DFT results

When chalcopyrite CuAlS2 (I-42d) (-3% biaxial strain in the (110) plane) is calculated with hybrid DFT (HSE06), the calculated minimum direct energy gap is 2.911 eV, the total energy per atom referenced to zero strain is 16.24 meV/atom and the average in-plane stress (σ_xx + σ_yy)/2 (tensile > 0) is -4.689 GPa. As measured, unstrained CuAlS2 (chalcopyrite, I-42d) has a band gap of 3.5 eV (298 K). When CuAu-type In0.5Ga0.5P (under uniaxial strain of -0.5% in the [001] direction) is calculated with DD-r²SCANH, the calculated minimum direct energy gap is 1.826 eV. When unstrained In0.5Ga0.5P (alloy, F-43m) is measured, the band gap is 1.92 eV (298 K, totally disordered alloy, near 1:1 Ga:In). When HfSH2 (R3m) is calculated with DFT (PBEsol) (remark: doubtful), the calculated minimum direct energy gap is 0.449 eV. We ran r²SCAN+D3(BJ) on Y4Se3SCl4 (Fmm2) and found that its calculated minimum direct energy gap is 2.869 eV. When Na2HgSiS4 (I-42m) (-4.5% uniaxial strain along [110], other dimensions held) is calculated with HISS, the calculated minimum direct energy gap is 3.429 eV, the total energy per atom referenced to zero strain is 13.44 meV/atom and the σ_uniaxial (tensile > 0) is -4.076 GPa. When LaSH (P-6m2) is calculated with DD-r²SCANH, the calculated minimum direct energy gap is 3.821 eV. We ran hybrid DFT (HSE06) on Ti2N2O (I4/mmm) (on the lattice of Zr2N2O) and found that its calculated minimum direct energy gap is 2.162 eV. When ZnSe (R3m) (-2% biaxial strain in the (0001) plane) is calculated with MS1, the calculated minimum direct energy gap is 1.697 eV. As measured, unstrained ZnSe (F-43m) has a band gap of 2.8 eV (0 K). We ran hybrid DFT (HSE06) on AlB2N3 (P3m1) and found that its calculated minimum direct energy gap is 5.728 eV. We ran HSE03 on B2NP (P-4m2) (under uniaxial strain of -1% in the [001] direction) and found that its calculated minimum direct energy gap is 1.113 eV. We ran r²SCAN+SOC on Na2HgBr3Cl (Cm) and found that its calculated minimum direct energy gap is 2.686 eV. We ran hybrid DFT (HSE06) on MgHfO3 (R-3) and found that its calculated minimum direct energy gap is 6.327 eV. We ran r²SCAN+rVV10 on Zn2GeTe4 (I-4) and found that its calculated minimum direct energy gap is 0.784 eV. When Li2SnF6 (P-31m) is calculated with hybrid DFT (HSE06), the calculated minimum direct energy gap is 7.851 eV. When Cu2CdGeS4 (I-4) (on the lattice of Cu2ZnGeS4) is calculated with vdW-DF-cx, the calculated minimum direct energy gap is 0.719 eV. When unstrained Cu2CdGeS4 (orthorhombic wurtzite-like, Pmn21) is measured, the band gap is 2.05 eV (quoted from earlier experiment). We ran LDA (VWN) on zinc-blende CdTe (F-43m) and found that its calculated minimum direct energy gap is 0.397 eV. Experiment gives it a band gap of 1.45 eV (cubic).